Simulation summary

- LaAgW2O8 [I-4], +0.5% uniaxial strain along [110]: r2SCAN meta-GGA calculated smallest direct gap 3.261 eV
- B2Al4P3Sb3 [No. 115]: r2SCAN meta-GGA formation energy -0.07 eV per atom
- VCrFe4 [F-43m]: DFT (PBEsol) (remark: doubtful) bulk modulus 201 GPa
- Bi2Se2Te [No. 160]: HISS+SOC calculated smallest direct gap 0.203 eV; vs experimental value: Bi2Se2Te (alloy, R-3m): band gap = 0.25 eV (ARPES at 10-80 K)
- CdCr2GeO6 [No. 146]: SevenNet-0 (machine-learned potential) shear modulus (Hill average) 66.20 GPa, Young's modulus (Hill average) 176.2 GPa, elastic constant C11 279.2 GPa, elastic constant C12 150.3 GPa, elastic constant C13 118.4 GPa, elastic constant C33 240.5 GPa
- CrB [Cmcm], +1.5% shear strain between [001] and [010]: AM05 density of states within about 0.2 eV of the Fermi level 0.668 states/eV per atom, mean Fermi velocity 3.403 10⁵ m/s, energy relative to the unstrained cell 1.404 meV/atom, shear stress 3.668 GPa
- PbMoF6 [No. 87]: r2SCAN meta-GGA density 4.274 g/cm³, mean distance to the nearest neighbour 2.021 Å, lattice constant a 6.059 Å, lattice constant c 8.829 Å, shortest distance from Pb to another atom 2.440 Å
- Rb3FeO4 [No. 139]: r2SCAN meta-GGA (remark: doubtful) hole mass (harmonic mean over directions) 2.560 m_e
- Cu2Ge3 [P63/mmc]: r2SCAN meta-GGA formation energy 0.18 eV per atom
- LiLuNiSi [No. 216]: DFT (PBEsol) (remark: without LO-TO splitting) highest zone-center phonon 425 cm⁻¹
- RhBi2 [No. 12]: TM calculated band gap 0.00 eV; vs experimental value: RhBi2 (phase not stated): band gap = 0 eV (a metal, no gap)
- Sc6Se5 [No. 12]: r2SCAN meta-GGA lowest optical phonon at the zone centre (negative if imaginary) 72.44 cm⁻¹
- Zr2Zn3Ga [Fmmm]: r2SCAN meta-GGA density of states within about 0.4 eV of the Fermi level 0.463 states/eV per atom
- ZnSnP14 [No. 62], under uniaxial strain of -3% in the [010] direction: DFT (PBEsol) lowest optical phonon at the zone centre (negative if imaginary) 34.22 cm⁻¹
- CH4N2O [No. 18], at 2 GPa: HSE06+D3(BJ) (remark: without LO-TO splitting) highest zone-center phonon 3651 cm⁻¹
- Rb3NbO4 [No. 121], under biaxial strain of +3% in the (100) plane: DFT (PBEsol) volume 24.4 Å³ per atom
- TaGaO2 [No. 166]: SG4 density of states within about 0.2 eV of the Fermi level 0.310 states/eV per atom, mean Fermi velocity 6.952 10⁵ m/s
- HfPt2Se6 [No. 12], in the TiPt2Se6 lattice: rev-vdW-DF2 reflectance at 589 nm 45.23 %, refractive index at 589 nm 3.822, extinction coefficient at 589 nm 2.159, refractive index at 193 nm 1.931, extinction coefficient at 193 nm 1.918
- CoRu5Sn6 [No. 12]: r2SCAN meta-GGA mean distance from the Co site to its 10 nearest neighbours 2.742 Å
- C6Al2Cl10N2S4 [No. 2]: r2SCAN+D3(BJ) (remark: without LO-TO splitting) highest zone-center phonon 1536 cm⁻¹
- PdNO2F6 [No. 65]: r2SCAN+D3(BJ) lattice constant a 6.461 Å, lattice constant b 6.852 Å, lattice constant c 5.485 Å, density 3.643 g/cm³, mean distance to the nearest neighbour 1.656 Å
- HfSe [P63/mmc]: MACE-MPA-0 (machine-learned potential) formation energy -1.07 eV per atom
- Ba4P2S [Fd-3m]: PBEsol+D3(BJ) formation energy -1.36 eV per atom
- Y3SiN [No. 63]: PET-OMat-S (machine-learned potential) formation energy -1.02 eV per atom